Cd2OTe (P3m1), at 1 GPa by DFT-PBEsol → N(E) within ~0.2 eV of E<sub>F</sub> 0.260 states/eV per atom, average electron speed at the Fermi level 3.845 10⁵ m/s
hexagonal Zr<sub>2</sub>VC (No. 187), cell parameters taken from Zr<sub>2</sub>TiC by DFT-r2SCAN → N(E) within ~0.2 eV of E<sub>F</sub> 1.027 states/eV per atom
hexagonal SrF<sub>2</sub> (No. 189), cell parameters taken from BaF<sub>2</sub> by DFT-r2SCAN → lowest zone-center optical phonon frequency (negative if imaginary) -73.14 cm-1, average electronic part of the relative permittivity 2.178, direction-averaged n(0) 1.476, birefringence Δn (n<sub>e</sub> − n<sub>o</sub>) -0.016 [experimental value: unstrained SrF2 (Fm-3m): refractive index 1.442 (at 589 nm, 298 K); unstrained SrF2 (fluorite, Fm-3m): electronic permittivity 2.08]
BaPBiO6 (P312) by PBEsol+U → volume 15 Å³/atom
B19 TiPd (Pmma) by DFT-r2SCAN → N(E) within ~0.2 eV of E<sub>F</sub> 1.034 states/eV per atom, average electron speed at the Fermi level 3.186 10⁵ m/s
cubic NbSnO<sub>4</sub> (No. 198) by DFT-PBEsol (remark: doubtful: two programs disagree under PBEsol) → formation energy per atom -1.9 eV per atom
orthorhombic N<sub>3</sub>Cl (No. 36), pressure: 8 GPa by PET-OMAD-S+D3(BJ) (machine-learned potential) → volume 12 Å³/atom
cubic ScHfMo<sub>4</sub> (No. 216) by WC → calculated E<sub>gap</sub> 0.0 eV
monoclinic AlVO<sub>4</sub> (No. 12) by PET-MAD-S 1.6 (machine-learned potential) → lowest zone-center optical phonon frequency (negative if imaginary) 135.7 cm-1, lattice thermal conductivity (κ<sub>xx</sub> + κ<sub>yy</sub> + κ<sub>zz</sub>)/3 at 300 K 14.28 W/(m·K), average κ<sub>L</sub> at 300 K (isotopically pure) 14.29 W/(m·K)
cubic LaAg<sub>2</sub>Al (No. 225) by r²SCAN+SOC → N(E) within ~0.2 eV of E<sub>F</sub> 0.395 states/eV per atom, average electron speed at the Fermi level 5.843 10⁵ m/s
tetragonal TiNb<sub>5</sub>W<sub>2</sub>Al<sub>4</sub> (No. 107) by DFT-r2SCAN → volume 17 Å³/atom
tetragonal Ca<sub>2</sub>AgAl<sub>7</sub> (No. 99) by DFT-r2SCAN → volume 21 Å³/atom
orthorhombic Ag<sub>2</sub>ScF<sub>5</sub> (No. 71) by r²SCAN+D3(BJ)-ATM (remark: doubtful) → directional harmonic mean hole mass ⟨1/m<sub>h</sub>*⟩⁻¹ 2.932 m0
tetragonal V<sub>2</sub>Ru<sub>3</sub>Zn (No. 123) by DFT-HSE06 (remark: without LO-TO splitting) → highest-frequency Γ mode without LO–TO splitting 364 cm-1
tetragonal TaAu<sub>3</sub> (No. 129) by DFT-HSE06 → volume 18 Å³/atom
TaNi2Ga (P4/mmm) by PET-OMat-S (machine-learned potential) → volume 13 Å³/atom [experimental value: TaNi2Ga (Fm-3m): volume 13.05 Å³/atom (diffraction)]
Bi3Sb3WO12 (R3) by DFT-PBEsol → static relative permittivity 39
CaSb (P63/mmc) by DFT-PBEsol → bulk modulus B 41 GPa
RbInC2O6 (R-3) by DFT-PBEsol → calculated E<sub>g</sub>^dir 4.011 eV
tetragonal ordered In<sub>0.5</sub>Al<sub>0.25</sub>Ga<sub>0.25</sub>S (No. 121) by SevenNet-l3i5 (machine-learned potential) → formation energy per atom -0.7 eV per atom
tetragonal CdPb<sub>2</sub>SeTe<sub>2</sub> (No. 119) by DFT (LDA) → volume 38 Å³/atom
rhombohedral MgAl<sub>2</sub>Se<sub>4</sub> (No. 166) by DFT (LDA) (remark: doubtful: it includes the strain energy of another functional's geometry) → formation energy per atom -1.0 eV per atom
orthorhombic ordered Mg<sub>0.25</sub>Hg<sub>0.5</sub>Zn<sub>0.25</sub>Te (No. 25), cell parameters taken from CdHg<sub>2</sub>ZnTe<sub>4</sub> by DFT-HSE06 → calculated E<sub>g</sub>^dir 1.091 eV
orthorhombic Zr<sub>7</sub>Cr (No. 65), cell parameters taken from Ta<sub>7</sub>Cr by DFT-PBEsol → lowest zone-center optical phonon frequency (negative if imaginary) 73.57 cm-1